Computed values

Compound & Symmetry & Case & Method & Remark & Computed smallest direct gap [eV] & experimental value \\
\hline
zinc-blende ZnSe & - & uniaxial strain ∥ [110]: +1.2% & HSE06@PBE & - & 2.312 & unstrained ZnSe (sphalerite, F-43m): band gap = 2.58 eV (at Γ) \\
K3CO3F & #167 & biaxial ε∥ = -1%, (10-10) plane & DFT (LDA) & - & 3.608 & - \\
pyrochlore TaAgO3 & Fd-3m & - & DFT-PBE & - & 1.546 & - \\
tin dioxide & #70 & - & DFT-PBEsol & - & 2.002 & SnO2 (P42/mnm): band gap = 3.6 eV (300 K, optical) \\
hafnium silicate & #5 & at 4 gigapascals & HSE06@PBE & - & 7.216 & - \\
FeSi-type RuGe & - & at 1.5 gigapascals & DFT-r2SCAN & - & 0.302 & RuGe (B20 cubic, P213) at ambient pressure: band gap = 0.15 eV (ceramic, electrical resistivity) \\
Pb3Zr2TiO9 & Amm2 & - & DFT-PBE & - & 2.925 & - \\
Rb2PbO3 & #36 & - & HSE06@PBE & - & 2.649 & - \\
Si3H & #164 & biaxial ε∥ = +1%, (0001) plane & DFT (LDA) & - & 1.242 & - \\
Ga5Al3P4As4 & #1 & lattice parameters set to In5Al3P4As4 values & RPBE & - & 0.632 & - \\
GaAlN2 & Cm & -1% biaxial strain in the (100) plane & rev-vdW-DF2 & - & 2.999 & - \\
HZO & #115 & biaxial ε∥ = -1.2%, (001) plane & GW (G0W0 from PBE) & - & 6.016 & - \\
GeSe & - & sheet, +3% uniaxial strain along a shortest lattice vector & HSE06@PBE & doubtful: the k-points may have missed a band edge, or a crossing of bands & 1.367 & - \\
GeSi3 & #63 & - & HSE06@PBE & - & 1.122 & - \\
B1 strontium selenide & - & biaxial ε∥ = +3%, (001) plane & GLLB-SC & - & 4.964 & unstrained SrSe (Fm-3m): smallest direct gap = 4.47 eV (single crystal, optical spectra) \\
ZrS2 & P21/c & - & DFT-HSE06 & - & 1.796 & - \\
SnGeO4 & #13 & - & DFT (LDA) & - & 1.641 & - \\
H4SnN2F2 & #12 & [001]–[010] shear strain: +2.25% & rev-vdW-DF2 & - & 3.076 & - \\
Cd3HgS2Se2 & Pmm2 & - & DFT-PBE & - & 0.356 & - \\
Hf2SnO6 & #164 & - & B3LYP & - & 5.006 & - \\
HfZrSi2O8 & #119 & - & PBE0 & - & 7.809 & - \\
Ge2SbScTe5 & #156 & lattice parameters set to Ge2SbAlTe5 values & HSEsol & - & 0.609 & - \\
W3MoTe8 & #187 & uniaxial strain ∥ [11-20]: +1.2% & DFT-PBEsol & - & 0.839 & - \\
In4AsP3 & #215 & - & DFT-HSE06 & - & 0.783 & - \\
W3MoSSe7 & #156 & - & PBE+D3(BJ) & - & 1.220 & - \\
cubic lanthanum aluminate & - & +2% (111) biaxial strain, out-of-plane dimension fixed & GW (G0W0 from PBE) & - & 4.803 & unstrained LaAlO3 (R-3c): band gap = 5.6 eV (single crystal, optical measurement) \\
TiVO3 & #148 & biaxial ε∥ = +1%, (11-20) plane & WC & - & 0.480 & - \\
InAlGa2O6 & #8 & - & r2SCAN0 & - & 5.011 & - \\
As4P3I3 & - & two-dimensional (2D) nanosheet, in-plane εxx = εyy = +1% & HSE06@PBE & - & 0.566 & - \\
SnSiO4 & #3 & biaxial ε∥ = -1%, (001) plane & DFT (LDA) & - & 2.590 & - \\
SnSiSSe3 & #156 & - & PBE0@PBE & - & 2.406 & - \\
Ga2TeSe & #164 & -3.6% strain along [0001], no Poisson relaxation & DFT-HSE06 & - & 0.921 & GaTe0.5Se0.5 (alloy, monoclinic, C2/m): band gap = 1.8 eV (nanostructure, photoluminescence) \\